crystal & space group & system & method & remark & highest optical phonon frequency at Γ [cm^-1] & experimental value \\
\hline
delafossite LaCuO2 & R-3m & -1.2% biaxial strain in the (0001) plane & DFT-PBEsol & without LO-TO splitting & 651 & unstrained LaCuO2 (3-layer polytype, R-3m): highest zone-centre phonon 652 cm⁻¹ (powder, Raman) \\